At the DFT (r2SCAN) level, Th2Tc2CoNiSi4 (space group #72) shows a bulk modulus of 155 GPa.
At the DFT (r2SCAN) level, L12 Ni3Ge shows a bulk modulus of 215 GPa.
At the DFT (r2SCAN) level, Cd14O(BO3)8 (space group P1) shows a bulk modulus of 96 GPa.
At the DFT (r2SCAN) level, Sc4Ge3 (space group #220) shows a bulk modulus of 87 GPa.
At the r²SCAN+rVV10 level, Ba2Mg2RuO2 (space group #139) shows a bulk modulus of 79 GPa.
According to r²SCAN+rVV10, P4O6S (space group P21/c) has a bulk modulus of 12 GPa.
At the DFT (r2SCAN) level, Ti3TaO2 (space group #63) shows a bulk modulus of 193 GPa.
At the DFT (r2SCAN) level, rock-salt thorium mononitride shows a bulk modulus of 186 GPa. In the lab, it shows a bulk modulus of 175 GPa (high-pressure X-ray diffraction).
At the DFT (r2SCAN) level, HfGa2Al (space group P-3m1) shows a bulk modulus of 108 GPa.
According to DFT (PBEsol), Ba6AgS5 (space group P-3m1) has a bulk modulus of 40 GPa.
According to DFT (r2SCAN), YAg4SnSb2Te8 (space group #12) has a bulk modulus of 53 GPa.
According to r²SCAN+U, CaMn2O4 (space group #62) has a bulk modulus of 137 GPa.
At the DFT (r2SCAN) level, MgMoN2 (space group R3m) shows a bulk modulus of 263 GPa.
At the DFT (r2SCAN) level, Sc2Zr2GeSi2Se (space group Cmcm) shows a bulk modulus of 111 GPa.
According to DFT (r2SCAN), Hf8In4N5 (space group #166) has a bulk modulus of 159 GPa.
At the DFT (r2SCAN) level, PbMgCl6 (space group #163) shows a bulk modulus of 11 GPa.
According to DFT (r2SCAN), ScNiP (space group #62) has a bulk modulus of 158 GPa.
At the DFT (r2SCAN) level, Sr4CoNi3B4N4 (space group P-42m) shows a bulk modulus of 120 GPa.
According to DFT (r2SCAN), Nb15CrC16 (space group Im-3m) has a bulk modulus of 305 GPa.
At the DFT (r2SCAN) level, Sc5AsS6 (space group P-1) shows a bulk modulus of 66 GPa.
At the DFT (r2SCAN) level, YNiSi (space group #62) shows a bulk modulus of 116 GPa.
At the DFT (r2SCAN) level, TiTa2O6 (space group #136) shows a bulk modulus of 211 GPa.
According to DFT (r2SCAN), Ag2HfO3 (space group C2/m) has a bulk modulus of 117 GPa.
At the r²SCAN+rVV10 level, Ca2YO3 (space group #139) shows a bulk modulus of 136 GPa.